DFT results

crystal  space group  case  theory  remark  result  observed
BiSc3O6 (111) surface  Ia-3  -  DFT-r2SCAN  -  γ_surf 0.71 J m-2  -
BeGaB3O7  C2/m  (131) surface  DFT-r2SCAN  -  ionization energy 7.79 eV  -
La2NiBi  Pnma  -  DFT-PBEsol  -  K0 55 GPa  -
CaBe4SnO7  P63mc  -  r²SCAN+rVV10  -  formation enthalpy -2.85 eV/atom  -
InBr  Cmcm  -  QSGW with the vertex  -  QP energy gap at the vertex-corrected QSGW level 2.06 eV; lowest direct QP bandgap (QSGW incl. vertex correction) 2.40 eV  band gap 2.13 eV (an indirect exciton gap, at 2 K, by wavelength-modulated absorption, on a single crystal), smallest direct gap 2.33 eV (2 K, polarised reflection)
Li3Rh4AgCd4Sn4  P-42m  -  r²SCAN+rVV10  the magnetic order is undecided  largest site-resolved magnetic moment 0.31 μB; magnetic polarization J 0.00 T; absolute value of the spin polarization at EF 0.00 %; FM stabilisation energy against the most favourable competing order -3 meV per magnetic atom  -
Mo6N7 (110) surface  Fm-3m  -  DFT-r2SCAN  -  γ_surf 2.13 J m-2  -
Sc2TiO5  Pnma  -  DFT-HSE06  -  calculated energy band gap 4.91 eV  -
Ti4Co7Si4  C2/c  -  DFT-r2SCAN  -  formation energy of the most stable exchange antisite pair 2.22 eV  -
BaSrHf2Pd4  P4/mmm  -  DFT-PBEsol  -  K0 81 GPa  -
Ni3Cu2Be4Bi  P4/nmm  -  DFT-r2SCAN  -  calculated energy band gap 0.00 eV  -
Ca2RuO6  P42/mnm  -  DFT-r2SCAN  -  formation enthalpy -1.76 eV/atom  -
KCu6O8  P42/nmc  -  DFT-r2SCAN  -  density ρ 3.37 g/cm3; E_hull (compound itself excluded from the hull) 124 meV/atom; E_coh per atom 3.83 eV/atom; D(EF) 0.23 per eV per atom  -
NaCaSb (210) surface  Pnma  -  r²SCAN+rVV10  about 1.1 eV less on a face of like energy  electron affinity at the semilocal level 2.61 eV; semilocal IP 4.10 eV  -
K2Ba5Mg4Mn8As12  I4/mmm  -  r²SCAN+rVV10  -  area-averaged γ of the equilibrium crystal shape (ECS) 0.46 J m-2; fractional area of the dominant set of symmetry-equivalent faces on the Wulff polyhedron 66 %; equilibrium crystal shape (ECS) flatness 4.13; Wulff shape elongation 1; sphericity of the equilibrium crystal shape 0.67; E_form (5 nm NP) -0.847 eV/atom  -
Ti7V2PbSnC8  P3m1  face: (0 1 7)  DFT-r2SCAN  -  contribution of {017} to the surface area of the equilibrium crystal shape (ECS) 29 %  -
Ba2NiScGeO3  P4/nmm  -  r²SCAN+rVV10  -  mean atomic volume 17.6 Å^3/atom  -
CsHf2TaS6  P63/mcm  -  DFT-r2SCAN  -  total magnetic moment per atom 0.00 Bohr magnetons per atom  -
spinel CoCr2O4  -  -  DFT-HSE06  -  calculated energy band gap 3.90 eV  band gap 2.5 eV (single crystal, 10 K, optical conductivity onset from reflectivity)
Ni5Tl2Ga  I4/mmm  -  DFT-r2SCAN  -  formation enthalpy 0.06 eV/atom  -
MgO  P63/mmc  -  DFT-r2SCAN  -  mean atomic volume 9.3 Å^3/atom  MgO (Fm-3m): volume 9.33 Å³/atom (diffraction)
Ni11CuSn2Te4  P4mm  -  DFT-PBEsol  -  total magnetic moment per atom 0.00 Bohr magnetons per atom  -
Pa3Co20B6  Fm-3m  -  DFT-r2SCAN  -  mean atomic volume 10.7 Å^3/atom  -
Bi2O3  P42/n  -  DFT-r2SCAN  -  formation enthalpy -1.27 eV/atom  Bi2O3 (monoclinic, P21/c): formation enthalpy -574 kJ/mol (298 K)
ZnI2  I41/acd  -  r²SCAN+rVV10  -  formation enthalpy -0.67 eV/atom  formation enthalpy -208 kJ/mol (298 K)
Be2TeSe  Pna21  -  DFT-HSE06  -  calculated energy band gap 3.44 eV  -
Sr4Cu(PO4)3  I-42d  -  DFT-HSE06  -  calculated minimum direct band gap 4.40 eV; calculated band-gap energy (incl. SOC) 4.34 eV  -
Zr3FeAl5 (01-12) surface  P-3m1  -  DFT-r2SCAN  -  γ_surf 2.00 J m-2  -
KAgTe  P63/mmc  -  r²SCAN+rVV10  -  modulus of rigidity 17 GPa; E-modulus 44 GPa  -
MnFeSi  P-62m  -  DFT-r2SCAN  -  largest site-resolved magnetic moment 3.16 μB; magnetic polarization J 1.60 T; absolute value of the spin polarization at EF 55 %; FM stabilisation energy against the most favourable competing order 74 meV per magnetic atom  -
RbVN2  Cmce  -  r²SCAN+rVV10  -  mean atomic volume 18.1 Å^3/atom  -
FeOsAl4  I41/amd  (101) surface, no spin  DFT-r2SCAN  may be polar  γ_surf 2.39 J m-2  -